r2SCAN predicts that PdSn [Pnma, no. 62] (ε_[010] = +0.8%, uniaxial) has a volume of 19.5 Å³ per atom. When unstrained PdSn (Pnma) is measured, the volume is 18.74 Å³/atom (diffraction).

HSE06 gives Cu₂ZnZrSe₄ [C2, no. 5] a calculated band gap of 1.84 eV.

r2SCAN gives Ca8Te3SeF8 [C2/m] an energy of formation of -3.31 eV per atom.

r2SCAN+D3(BJ) predicts that WMo3S2Se6 [P3m1] has an energy of formation of -0.79 eV per atom.

MACE-MPA-0+D3(BJ) (machine-learned potential) predicts that C₂Br₆Zn [P2₁/c, no. 14] (at 2 GPa) has a volume of 27.2 Å³ per atom.

r2SCAN predicts that AgCdAlTe₃ [Cm, no. 8] (-0.8% equibiaxial strain in (001)) has a mean electron mass of 0.13 electron masses.

r2SCAN gives Ca4Cd2As2BiSb [Cm] a density of 5.059 g/cm³, a mean distance to the nearest neighbour of 2.863 Å, a lattice constant a of 16.60 Å, a lattice constant b of 4.467 Å, a lattice constant c of 7.664 Å and a β of the conventional cell of 90.36 °.

PBEsol gives VRuCu₂ [P4/mmm, no. 123] a bulk modulus of 220 GPa.

SCAN gives SeO2 [P212121] (+1.2% shear strain between [100] and [001]) a hole mass (harmonic mean over directions) of 7.573 m_e.

LDA predicts that CoNiAlSi2 [Cm] has a density of states within about 0.4 eV of the Fermi level of 0.243 states/eV per atom.

PBEsol predicts that SbOCl (antimonyl chloride) [P4/nmm, no. 129] (in the GdOCl lattice) has a calculated smallest direct gap of 1.601 eV.

PET-OMat-S (machine-learned potential) predicts that Mn6ZnSnN2 [P4/mmm] has a volume of 11.6 Å³ per atom.

r2SCANh gives B₂S₂O₉ [C2, no. 5] (+0.5% equibiaxial strain in (001)) a calculated band gap of 8.93 eV.

PBEsol+SOC gives TiCrIrZn [F-43m, no. 216] a density of states within about 0.2 eV of the Fermi level of 0.273 states/eV per atom, a largest spin moment on one atom of 2.799 μB and a largest orbital moment on one atom, in size of 0.044 μB.

r2SCAN+D3(BJ) gives ordered ZrPtSe₂.₅Te₁.₅ [P3m1, no. 156] (-1.2% equibiaxial strain in (0001)) a strain normal to the (0001) plane of 1.270 %.

rMS-RPBEl gives MoVS₂Se₂ [P-6m2, no. 187] a density of states within about 0.2 eV of the Fermi level of 0.275 states/eV per atom, a spin polarisation near the Fermi level of -46.41 % and a largest spin moment on one atom of 0.986 μB.

rVV10 gives C₁₆H₄Cl₄N₄ [P-1, no. 2] (remark: doubtful) a hole mass (harmonic mean over directions) of 1.191 m_e.

PBEsol predicts that VAu₅Ag₂ [I4/mmm, no. 139] has an energy of formation of -0.01 eV per atom.

PBEsol predicts that TaCo₆Cu [P4/mmm, no. 123] has a volume of 11.3 Å³ per atom.

PET-OMAD-S (machine-learned potential) gives Sc4AuAg2Al [R-3m] an energy of formation of -0.49 eV per atom.

PBEsol+U+SOC gives NaGdRuH₆ [F-43m, no. 216] a net moment of 0.77 μB per atom.

r2SCAN gives UPtSn [F-43m] (remark: doubtful) a bulk modulus of 119 GPa.

PET-OMat-S (machine-learned potential) gives MoNi3 [Pmmm] a bulk modulus of 214 GPa.

GAM predicts that CoNiV₂Sb₄ [P-31m, no. 162] (remark: doubtful: it includes the strain energy of another functional's geometry) has an energy of formation of 0.23 eV per atom.

rVV10 predicts that CdSnSeTe [Amm2, no. 38] has an energy of formation of -0.24 eV per atom.

GFN1-xTB (tight binding) predicts that Mo₃S₄Se₂ [Cm, no. 8] (at 2 GPa) (remark: doubtful: it relaxed to a cell whose proportions differ from the given one's by over 8%) has a volume of 17.7 Å³ per atom.

MS2 gives CsRbSn2O3 [R-3m] (+2.4% shear strain between [1-100] and [0001]) a hole mass (harmonic mean over directions) of 0.254 m_e.

PBEsol predicts that Rb₅RhTeO₂ [P4/mmm, no. 123] has a lowest optical phonon at the zone centre (negative if imaginary) of 42.21 cm⁻¹.

r2SCAN predicts that ordered Si₀.₁₂₅Ge₀.₈₇₅P₂ [R-3, no. 148] (remark: doubtful) has an energy of formation of 0.06 eV per atom.

evGW@r2SCAN predicts that ordered MgS₀.₂₅Se₀.₅Te₀.₂₅ [C2, no. 5] has an onset of strong absorption (10 per μm) of 5.341 eV, a reflectance at 589 nm of 12.24 %, a refractive index at 589 nm of 2.076, an extinction coefficient at 589 nm of 0.000, a refractive index at 193 nm of 3.124 and an extinction coefficient at 193 nm of 1.076.

HSE06 predicts that MoZrTi₂O₈ [P422, no. 89] (at 4.5 GPa) has a largest spin moment on one atom of 1.704 μB.

MACE-MPA-0 (machine-learned potential) predicts that Ta₂NbRe₄ [C2/m, no. 12] has a shear modulus (Hill average) of 122.0 GPa, a Young's modulus (Hill average) of 325.9 GPa, a Poisson's ratio (Hill average) of 0.335, a longitudinal speed of sound in a polycrystal of 5.284 km/s, a transverse speed of sound in a polycrystal of 2.630 km/s and an elastic Debye temperature of 347.8 K.